{"compound": "AgBiVO4", "space_group": "P4322", "method": "PBE+U", "largest atomic spin magnetic moment [μB]": 1.010}
{"compound": "HfWTi2O8", "space_group": "P-4m2", "system": "+1% (110) biaxial strain", "method": "PBE", "largest atomic spin magnetic moment [μB]": 0.556, "energy relative to the unstrained structure [meV per atom]": 0.876, "average of the two in-plane principal stresses (tension taken as positive) [GPa]": 1.285}
{"compound": "La3FePbO8", "space_group": "Cmcm", "method": "PBE+U", "largest atomic spin magnetic moment [μB]": 4.170}
{"compound": "Y2CoAlO6", "space_group": "Pmm2", "system": "at the lattice parameters of Bi2CoAlO6", "method": "r2SCAN+rVV10", "largest atomic spin magnetic moment [μB]": 3.013}
{"compound": "Mg4VN4", "space_group": "P-43m", "method": "HSE06", "remark": "doubtful: the run may have ended in a false, metastable or unconverged electronic or spin state", "largest atomic spin magnetic moment [μB]": 1.239}
{"compound": "HfCoGe", "space_group": "Pnma", "method": "PBE", "largest atomic spin magnetic moment [μB]": 0.000}
{"compound": "MgCuO2", "space_group": "P-6m2", "method": "PBE", "remark": "doubtful", "largest atomic spin magnetic moment [μB]": 0.240}
{"compound": "Gd2O2Te", "space_group": "I4/mmm", "method": "PBE0", "largest atomic spin magnetic moment [μB]": 6.851}
{"compound": "Sr2TiMnO6", "space_group": "P4/mmm", "system": "P4/mmm order with 67% unlike pairs", "method": "LDA", "largest atomic spin magnetic moment [μB]": 2.498, "E − E(Fm-3m ordering) [meV per atom]": 16.16}
{"compound": "Cs2InTiH6", "space_group": "Fm-3m", "method": "HSE06", "largest atomic spin magnetic moment [μB]": 0.873}
{"compound": "Mn2SeSO8", "space_group": "Amm2", "system": "(100)-layered antiferromagnetic order", "method": "PBEsol", "largest atomic spin magnetic moment [μB]": 4.721, "energy difference ΔE with respect to the ferromagnetically initialised state [meV per Mn atom]": -49.24}
{"compound": "La2ScTiO6", "space_group": "P4/mmm", "system": "external pressure of 4 GPa", "method": "PBE", "remark": "doubtful", "largest atomic spin magnetic moment [μB]": 0.219}
{"compound": "Ba2SbVO6", "space_group": "P4/mmm", "system": "(001)-layered antiferromagnetic order", "method": "PBE", "largest atomic spin magnetic moment [μB]": 1.333, "energy relative to the ferromagnetically initialized configuration [meV per V atom]": -4.42}
{"compound": "orthorhombic CaMnO3", "system": "FM ordering", "expt.": "CaMnO3 (Pnma): ordered moment 2.6 μB (for Mn)", "method": "LDA", "largest atomic spin magnetic moment [μB]": 2.476}
{"compound": "Mn3Al2Ge4O14", "space_group": "P321", "method": "r²SCAN", "largest atomic spin magnetic moment [μB]": 4.610}
{"compound": "Sr2FeO3F", "space_group": "P4/nmm", "system": "spins alternating (001) planes", "method": "r²SCAN", "largest atomic spin magnetic moment [μB]": 3.895}